First-principles data

formula & symmetry & case & theory & remark & E$_{vac}$ − E$_{VBM}$ [eV] & experiment \\
\hline
Al$_2$NP & R3m & (11-20) slab, 5.2-Å-thick slab & DFT (PBEsol) & - & 5.1 & - \\
GeCrTe3 & - & Al substituting for Cr in a sheet, 25% Al & HSEsol & - & 5.4 & - \\
monoclinic HfO2 & P21/c & (010) surface, 10.4 Å film & PBE0@PBE & - & 5.3 & - \\
H-LaBO$_3$ & P2$_1$/m & (010) slab, 10.3-Å-thick slab & PBE+D4 & - & 6.4 & - \\
Pb$_6$S$_3$SeTe$_2$ & C2/m & (100) slab, 19.8-Å-thick slab & DFT (r2SCAN) & - & 4.7 & - \\
SnBiInTe$_4$ & R3m & 2D sheet, 2-layer & rev-vdW-DF2 & doubtful & 4.8 & - \\
CaBiS$_2$F & P4/nmm & 2D sheet, 1L nanosheet & HSE03 & - & 5.1 & - \\
LiBC5 & Amm2 & (010) surface, 7.6 Å film & PBEsol+D3(BJ) & - & 5.1 & - \\
AlBN2 & R3m & (11-20) surface, 8.6 Å film & DFT (PBEsol) & - & 5.1 & - \\
wurtzite AlP & P63mc & (10-10) surface, 13.4 Å film & DFT (PBEsol) & - & 5.7 & - \\
ordered HgS$_{0.5}$Se$_{0.5}$ & P3m1 & (11-20) slab, 8.7-Å-thick slab & PBE+D4 & - & 5.6 & - \\
3R-WS2 & R3m & sheet, 1 layer & DFT (PBE) & - & 5.6 & WS2 (R3m): ionisation energy = 5.74 eV (film, 1 layer) \\
θ-Al$_2$O$_3$ & C2/m & (100) slab, 11.6-Å-thick slab & HSE06@PBE & - & 8.3 & - \\
PbSnO$_2$ & P4/nmm & 2D sheet, 1L nanosheet & revPBE+D3(BJ) & doubtful & 4.2 & - \\
GeTe & - & (11-20) film, about 13 Å thick & DFT (PBE) & - & 4.8 & - \\
Pb$_3$STe$_2$ & I4/mmm & (100) slab, 8.9-Å-thick slab & DFT (r2SCAN) & - & 4.8 & - \\